We ran HSE06 hybrid DFT on Ca6MnO8 in Fm-3m and found that its calculated band gap is 3.83 eV.
We ran TASK on trigonal LaScTeO6 in P-31c and found that its calculated band gap is 4.89 eV.
We ran DD-RSH-CAM with spin-orbit coupling on delafossite AgAlO2 in R-3m and found that its calculated band gap is 3.48 eV. When it is measured, the band gap is 3.2 eV (3-layer polytype, powder, diffuse reflectance).
We ran HSE06 hybrid DFT on Ba2N2Br in C2/c and found that its calculated band gap is 0.00 eV.